cubic CaF$_2$ (No. 225), r2SCAN-optimized structure
functional: DFT (PBEsol)
remark: on the structure from r²SCAN, of the electrons alone, at long wavelengths
refractive index: 1.52
birefringence: 0.000
experimental value: refractive index 1.434 (fluorspar, at 589 nm); CaF2 (Fm-3m): size of the birefringence 0.0025 (evaporated film, from columnar microstructure, optic axis normal to film)

strontiofluorite (SrF$_2$), r2SCAN-optimized structure
functional: r2SCAN with independent particles and HSE06's gap, at 589 nm
refractive index: 1.46
birefringence: 0.000
experimental value: refractive index 1.438 (at 589 nm, 298 K)

GdAlO$_3$ perovskite
functional: HSEsol
remark: of the electrons alone, at long wavelengths
refractive index: 1.99
birefringence: 0.0281

B1 AgBr
functional: RPBE
remark: of the electrons alone, at long wavelengths
refractive index: 2.32
birefringence: 0.000
experimental value: refractive index 2.25 (face centered cubic, at 600 nm)

BiCu3O2(SeO3)2Cl (Pmmn)
functional: PBE+D3
remark: of the electrons alone, at long wavelengths
refractive index: 2.59
birefringence: 0.448

cristobalite-like BPO$_4$
functional: DFT (PBEsol)
remark: of the electrons alone, at long wavelengths
refractive index: 1.63
birefringence: 0.00666
experimental value: refractive index 1.597 (high-cristobalite type, at 589 nm, mean index), size of the birefringence 0.0056 (at 589 nm)

BaSm2ZnO5 (Pnma)
functional: revPBE+D3
remark: of the electrons alone, at long wavelengths
refractive index: 2.15
birefringence: 0.0346

orthorhombic MgTe$_2$O$_5$ (No. 60)
functional: PBE+D3
remark: of the electrons alone, at long wavelengths
refractive index: 2.15
birefringence: 0.176

X2-Y$_2$SiO$_5$ (No. 15)
functional: revPBE
remark: of the electrons alone, at long wavelengths
refractive index: 1.86
birefringence: 0.0261
experimental value: refractive index 1.8 (monoclinic C, single crystal)

Sr(N3)2 (Fddd)
functional: HSEsol
remark: of the electrons alone, at long wavelengths
refractive index: 1.69
birefringence: 0.369

monoclinic NiWO$_4$ (No. 13), using the r2SCAN+U-optimized structure
functional: HSE06 hybrid DFT
remark: on the structure from r²SCAN+U, of the electrons alone, at long wavelengths
refractive index: 2.22
birefringence: 0.129

corundum (Al$_2$O$_3$)
functional: DFT-LDA
remark: of the electrons alone, at long wavelengths
refractive index: 1.80
birefringence: 0.0111
experimental value: refractive index 1.768 (sapphire, single crystal, at 587.6 nm), size of the birefringence 0.008 (corundum, single crystal, visible)

zinc blende BN
functional: PBE+D3
remark: of the electrons alone, at long wavelengths
refractive index: 2.14
birefringence: 0.000
experimental value: refractive index 2.1 (zincblende, 300 K); BN (hexagonal layered (hBN), P63/mmc): size of the birefringence 0.9 (single crystal, at 250 nm, optically negative, imaging spectroscopic ellipsometry)

double perovskite Ca$_2$InNbO$_6$
functional: HSE06 hybrid DFT
remark: of the electrons alone, at long wavelengths
refractive index: 2.03
birefringence: 0.0210

In2Te3 (Imm2), on the r2SCAN+rVV10 structure
functional: r2SCAN meta-GGA
remark: of the electrons alone, at long wavelengths
refractive index: 3.03
birefringence: 0.0114

scheelite SrWO4 (I41/a)
functional: DFT (PBEsol)
remark: of the electrons alone, at long wavelengths
refractive index: 1.90
birefringence: 0.0151
experimental value: refractive index 1.8719 (at 589 nm, along c)

spinel CdCr$_2$O$_4$, using the r2SCAN+U-optimized structure
functional: r2SCAN+U with independent particles and HSE06's gap, at long wavelengths
refractive index: 2.09
birefringence: 0.000

montebrasite (LiAl(PO$_4$)(OH))
functional: BLYP
remark: of the electrons alone, at long wavelengths
refractive index: 1.64
birefringence: 0.0312
experimental value: refractive index 1.613 (montebrasite, at 589 nm, least principal value)

scheelite CaWO$_4$
functional: DFT (PBE)
remark: of the electrons alone, at long wavelengths
refractive index: 1.93
birefringence: 0.0142
experimental value: refractive index 1.9368 (scheelite, single crystal), size of the birefringence 0.017 (scheelite, at 589 nm)

olivine LiMgPO$_4$
functional: DFT (PBE)
remark: of the electrons alone, at long wavelengths
refractive index: 1.64
birefringence: 0.0199

B3 BeTe
functional: BLYP
remark: of the electrons alone, at long wavelengths
refractive index: 2.66
birefringence: 0.000
experimental value: refractive index 2.65 (at 589 nm)

zinc-blende CdTe (F-43m)
functional: DFT-LDA
remark: of the electrons alone, at long wavelengths
refractive index: 3.05
birefringence: 0.000
experimental value: refractive index 2.7 (at 3000 nm)

layered perovskite Sr$_2$Nb$_2$O$_7$ (No. 36), at the r2SCAN+rVV10 geometry
functional: r2SCAN meta-GGA
remark: of the electrons alone, at long wavelengths
refractive index: 2.09
birefringence: 0.127
experimental value: refractive index 2.16 (at 589 nm, middle principal value)

monoclinic SrGa$_2$O$_4$ (No. 14)
functional: r2SCAN0
remark: of the electrons alone, at long wavelengths
refractive index: 1.71
birefringence: 0.0355